Computed values

formula & symmetry & case & observed & functional & result \\
\hline
TiNbVBi & I4/mmm & - & - & optB88-vdW & density of states within about 0.2 eV of the Fermi energy 0.831 states/eV per atom \\
BaCaAuAg & F-43m & - & - & MS0 & density of states within about 0.2 eV of the Fermi energy 0.647 states/eV per atom; mean carrier speed at the Fermi energy 5.435 10⁵ m/s \\
Rb2YGaBr6 & R-3 & - & - & DD-r2SCANH & calculated smallest direct gap 5.418 eV \\
Ta2W2Mo & I4mm & +3% [100] uniaxial strain & - & DFT (LDA) & density of states within about 0.2 eV of the Fermi energy 0.484 states/eV per atom; ΔE vs. the undeformed cell 15.44 meV atom⁻¹; uniaxial normal stress (compression negative) 10.03 GPa \\
B4N2PAs & P3m1 & - & - & HSE03 & V/N 9 A^3/atom \\
TaRhCu2 & I4/mmm & - & - & DFT-PBEsol & elastic-constant Debye temperature TD 331.6 K \\
Sn2CGe & P3m1 & - & - & DFT-HSE06 & formation enthalpy 0.7 eV atom⁻¹ \\
LaScMo10 & I4/mmm & - & - & SOGGA & formation enthalpy 0.2 eV atom⁻¹ \\
BaAgGaSn2 & I4mm & - & - & DFT-PBEsol & calculated energy gap 0.0 eV \\
CdSnS2 & C2/m & (001) biaxial strain, ε = -2.4% & - & DFT-r2SCAN & V/N 22 A^3/atom \\
Ga2S3 & Imm2 & - & Ga2S3 (monoclinic, Cc): band gap = 3.05 eV (single crystal, 300 K, thermoreflectance) & DFT-r2SCAN & calculated energy gap 2.0 eV \\
cubic BaF2 & - & - & band gap = 10.59 eV (fluorite, low temperature) & DFT-HSE06 & calculated energy gap 8.8 eV \\
rock-salt TiN & Fm-3m & +1% biaxial strain in the (111) plane & - & PBEsol+DMFT & largest local d moment surviving at long times in the paramagnet 0.066 Bohr magnetons; largest equal-time local magnetic moment of any d shell 1.426 Bohr magnetons; quasiparticle mass renormalization 1.194 \\
Ga7Sb5As2 & R3m & - & - & AM05 & calculated energy gap 0.0 eV \\
Hg3Bi2I2 & P-1 & - & - & HSE06+D3(BJ) & calculated energy gap 0.0 eV \\
CsK3Pb4O6 & R3 & - & - & r2SCAN+rVV10 & harmonic average of the effective mass of holes over crystal directions 0.329 m0; ΔH_mix relative to K2Pb2O3 (I213) and Cs2Pb2O3 (I213) 16.34 meV atom⁻¹ \\